Calculated properties

PtRh5 [P-62m, hexagonal] was studied in r²SCAN, where its atomic volume equals 14.0 Å³/atom.

AlInGa4P4Sb2 [C2, monoclinic] was studied in PET-OMat-S (machine-learned potential), where its atomic volume equals 24.6 Å³/atom.

ordered In0.25Ga0.75As0.5Sb0.5 [Amm2, orthorhombic] (P = 6 GPa) was studied in PET-OMAD-S (machine-learned potential), where its atomic volume equals 24.6 Å³/atom.

BaHfSb2O8 [C2/m, monoclinic] was studied in SevenNet-0+D3(BJ) (machine-learned potential), where its atomic volume equals 17.0 Å³/atom.

Ca3NF3 [P2_1/m, monoclinic] was studied in PBEsol+D3, where its atomic volume equals 14.7 Å³/atom.

Within MACE-MPA-0 (machine-learned potential), SrLa2AlO [P4/mmm, tetragonal] is found to have an atomic volume of 25.7 Å³/atom.

Within PBEsol, PdNi3Ge2 [P4mm, tetragonal] is found to have an atomic volume of 12.7 Å³/atom.

Within LDA+U, La3FeO [Pm-3m, cubic] (remark: doubtful) is found to have an atomic volume of 23.7 Å³/atom.

Within PBEsol, AgBiSTe [R3m, rhombohedral] is found to have an atomic volume of 24.5 Å³/atom.

Within LAK, ordered Ga0.2Al0.8P0.4As0.6 [I-4m2, tetragonal] (-1.5% axial strain in the [110] direction) is found to have an atomic volume of 22.3 Å³/atom.

TiV2C2 [Immm, orthorhombic] was studied in LDA, where its atomic volume equals 10.7 Å³/atom.

Ba4H4AtCl3 [I4mm, tetragonal] was studied in optB88-vdW, where its atomic volume equals 25.5 Å³/atom.

BaNi2P4 [Immm, orthorhombic] was studied in vdW-DF-cx, where its atomic volume equals 17.6 Å³/atom.

Within rVV10, CoC2N2S2 [C2/m] (at 1 GPa) (remark: doubtful) is found to have an atomic volume of 14.8 Å³/atom. Experimentally, CoC2N2S2 (C2/m) at ambient pressure has a volume of 16.72 Å³/atom (300 K, diffraction).

Within rVV10, CuAu-ordered CuAlSe2 [P-4m2, tetragonal] is found to have an atomic volume of 22.0 Å³/atom. In the lab, CuAlSe2 (I-42d) shows a volume of 21.54 Å³/atom (diffraction).

RbNbF3 [Pm-3m] was studied in HSE06 (remark: doubtful: the cells may be in different spin or electronic states, so their differences needn't come from the stated change), where its atomic volume equals 16.1 Å³/atom.